Simulation summary

According to PET-OMat-S (machine-learned potential), V_Ga (q = 0) in Ga₂AuZr (P4/mmm) (32-atom cell, μ_i = μ_i(pure element)) has an energy of formation of 1.47 eV.
At the SevenNet-l3i5 (machine-learned potential) level, V2CrPd (Ama2) shows a S-wave velocity of the polycrystalline material of 2.214 km s⁻¹ and a Θ_D (elastic) of 313.5 K.
According to r2SCAN meta-GGA, V_Br (q = 0) in Zn₂PBr (I4̄2d) (simulation box of 32 atoms) (remark: doubtful) has a net spin magnetization integrated over the cell of 0.111 Bohr magnetons and a largest local spin magnetic moment μ_spin of 0.003 Bohr magnetons.
According to BEEF-vdW, a neutral In vacancy (next to 4 P) in In4P3As (Pmm2) (32-atom cell) (remark: doubtful: the moment doesn't fit the electron count, so bands are partly filled on this k-mesh) has a calculated largest spacing between adjacent energy levels near the Fermi level of 0.200 eV and a calculated energy gap between occupied and unoccupied states of 0.000 eV.
At the r2SCAN meta-GGA level, Se_Cl (site 2 of 3) in BiYCl₆ (C2) (on 1 of 24 sublattice sites) shows a net spin magnetization integrated over the cell of 1 Bohr magnetons and a largest local spin magnetic moment μ_spin of 0.706 Bohr magnetons.
According to HSE06@PBE, a (100)-oriented surface of argutite (GeO₂) (4.4 Å thick) has a calculated minimum direct energy gap of 4.502 eV. When bulk GeO2 (rutile, P42/mnm) is measured, the band gap is 4.68 eV (10 K, optical absorption).
At the SevenNet-0 (machine-learned potential) level, ZnNiY₂ (P4/mmm) shows an enthalpy of formation of -0.37 eV atom⁻¹.
At the PET-MAD-S 1.6+D3(BJ) (machine-learned potential) level, the (110) surface of Ba2Se3 (I41md) (12.8 Å film) shows an E_surf of 0.53 J/m2.
At the r2SCAN+rVV10 level, Cr substituting for W (site 1 of 2) in W2VSnS8 (Cm) (1 in 4) shows a mean density of states in a window of roughly ±0.4 eV centred on E_F of 0.401 states/eV per atom, a spin polarization P close to the Fermi level of -9.13 %, a net spin magnetization integrated over the cell of 2.878 Bohr magnetons and a largest local spin magnetic moment μ_spin of 2.440 Bohr magnetons.
According to PET-OMat-S (machine-learned potential), the (101) surface of La2NiGa10 (I4/mmm) (4.2 Å film) has an E_surf of 0.83 J/m2.
According to r2SCAN+rVV10, a neutral Pt vacancy (next to 4 Co, 2 Ni and 6 Pt) in CoPt2Ni (Pmm2) (32-atom cell, from the pure elements) (remark: doubtful: it includes the strain energy of another functional's geometry) has an energy of formation of 1.96 eV.
At the DFT-LDA level, ordered Al₀.₈In₀.₂P₀.₄Sb₀.₆ (Imm2) shows an average electron effective mass of 0.13 m_0.
At the DFT-LDA level, a film with its surfaces parallel to the (010) planes of IrY₂Ge (approximately 8 Å thick, indexed in the unit cell of the ordered structure) shows a mean density of states in a window of roughly ±0.2 eV centred on E_F of 0.798 states/eV per atom.
At the vdW-DF3-opt1 level, Sc_Ta in TaS₂ (R3̄m) (25% Sc doping) shows a mean density of states in a window of roughly ±0.4 eV centred on E_F of 0.313 states/eV per atom.
According to DFT (PBEsol), Seᵢ (q = 0) in Pb₃SSe₂ (C2/c) (36-atom cell, μ_i = μ_i(pure element)) has an energy of formation of 1.59 eV.
According to vdW-DF2, a 2D sheet of GaInSSe₂ (R3m) (1L) (remark: doubtful) has an IP of 5.52 eV.
At the r2SCAN meta-GGA level, a (010)-oriented surface of ordered Ba₀.₂Sr₀.₈O (C2/m) (7.3 Å thick) shows an E_surf of 1.11 J/m2.
At the DFT-LDA level, ordered MgIn₀.₈Ga₀.₂ (P4/mmm) shows a mean density of states in a window of roughly ±0.4 eV centred on E_F of 0.375 states/eV per atom.
At the DFT (PBEsol) level, ScY₂LaO₆ (Cm) (remark: without LO-TO splitting) shows an ω_max(Γ) of 594 1/cm.
According to DFT (PBEsol), Zr substituting for Ti (next to 8 Fe) in Ti4Fe3Ni (Pmmm) (1 in 16) has a substitutional energy of 0.73 eV.
At the r2SCAN meta-GGA level, ordered Hf₃In₀.₅Al₀.₅ (P4/mmm) shows a mean density of states in a window of roughly ±0.4 eV centred on E_F of 0.791 states/eV per atom.
According to r2SCAN meta-GGA, the (001) surface of Ba5P4 (Cmce) (16.7 Å film) has an electron affinity (EA) of 1.09 eV.
At the BEEF-vdW level, a film with its surfaces parallel to the (110) planes of SnVTi₂ (about 12 Å thick, orientation given in the ordered crystal's axes, with germanium in place of the outermost tin) (remark: doubtful: the cells may be in different spin or electronic states, so their differences needn't come from the stated change) shows a mean density of states in a window of roughly ±0.2 eV centred on E_F of 0.918 states/eV per atom.
At the PBE0 level, N_O (site 1 of 3) in ZnSiO₃ (R3m) (8.33% N doping) shows a calculated largest spacing between adjacent energy levels near the Fermi level of 3.255 eV, a calculated energy gap between occupied and unoccupied states of 3.255 eV, a net spin magnetization integrated over the cell of 1 Bohr magnetons and a largest local spin magnetic moment μ_spin of 0.590 Bohr magnetons.
At the DFT-LDA level, CrMo₃ (P4/mmm) shows an average v_F of 4.102 10⁵ m/s.
According to TASK, Si2Ge3C3 (Cm) has a calculated band gap E_g of 0.90 eV.
At the BLYP level, V_Te (q = 0) (site 3 of 3) in a sheet of Bi₂Te₃ (simulation box of 30 atoms) shows an electron affinity (EA) of 3.79 eV.
According to DFT-LDA, a (100)-oriented surface of Cr₂ScYO₈ (I4̄m2) (10.4 Å thick) has a vacuum work function of 5.11 eV.
At the r2SCAN+rVV10 level, Ge_As in Ca₃AsClBr₂ (P4/mmm) (on 1 of 4 sublattice sites) shows a substitutional energy of 2.91 eV.
At the DFT (PBEsol) level, the (001) surface of Co3PdNi (Cmcm) (4.0 Å film) shows a nearest-neighbor distance averaged over all atoms of 2.380 Å, a film thickness (nucleus to nucleus) of 2.268 Å and a closest atom–atom distance of 2.326 Å.
At the HSE06 hybrid DFT level, Rh substituting for Ta in wolframite-type GaTaO4 (P2/c) (1 in 4) shows a calculated largest spacing between adjacent energy levels near the Fermi level of 1.832 eV, a calculated energy gap between occupied and unoccupied states of 1.409 eV, a net spin magnetization integrated over the cell of 2 Bohr magnetons and a largest local spin magnetic moment μ_spin of 0.837 Bohr magnetons. As measured, undoped GaTaO4 (P2/c) has a band gap of 4.61 eV (powder, diffuse reflectance).
According to DFT-LDA, Mg substituting for Sn in IrSn (P-3m1) (1 in 18) has a mean density of states in a window of roughly ±0.4 eV centred on E_F of 0.455 states/eV per atom.